| formula | space group | case | theory | remark | result | observed |
|---|---|---|---|---|---|---|
| cubic BaSnO3 | Pm-3m | - | PET-OMAD-S+D3(BJ) (machine-learned potential) | - | average volume per atom 14 Å³/atom | volume 13.87 Å³/atom (diffraction) |
| delta-AuSn | P63/mmc | - | DFT (LDA) | - | cell parameter a 4.282 Å; lattice parameter c 5.534 Å; density 11.93 g/cc; ⟨d$_{NN}$⟩ 2.800 Å; minimum nearest-neighbour distance 2.767 Å | a = 4.323, c = 5.517 Å (δ), density 11.6 g/cm³ (NiAs type) |
| GeSiO$_4$ | Cmmm, #65 | point defect V$_{\mathrm{O}}^{0}$ (next to 1 Ge and 2 Si), under +2% of biaxial strain in the (001) plane ({001} on the underlying tetragonal axes), 24-atom cell, from the pure elements | rSCAN | doubtful: it includes the strain energy of another functional's geometry | defect formation enthalpy ΔH$_f$ 5.1 eV | - |
| hexagonal Gd2O3 | P-3m1 | (0001) surface, 5.8 Å film | DFT-r2SCAN | doubtful: it includes the strain energy of another functional's geometry | surface energy per unit area 0.9 J/m2 | - |
| Hf | Fm-3m | (110) surface, 4.7 Å film | DFT-PBE | doubtful: it includes the strain energy of another functional's geometry | surface energy per unit area 1.9 J/m2 | - |
| ThGaSi | I-4m2 | (100) surface, 8.3 Å film | r2SCAN+D3(BJ)-ATM | - | surface energy per unit area 1.4 J/m2 | - |
| 3R-MoSSe | R3m | sheet, 2 layers | PBE+D3(BJ) | - | directionally averaged hole effective mass (harmonic mean) 1.030 m_e | - |
| Y$_2$Sc$_3$InN$_6$ | Cm, #8 | - | DFT (LDA) | doubtful: it includes the strain energy of another functional's geometry | E$_f$ -1.9 eV atom⁻¹ | - |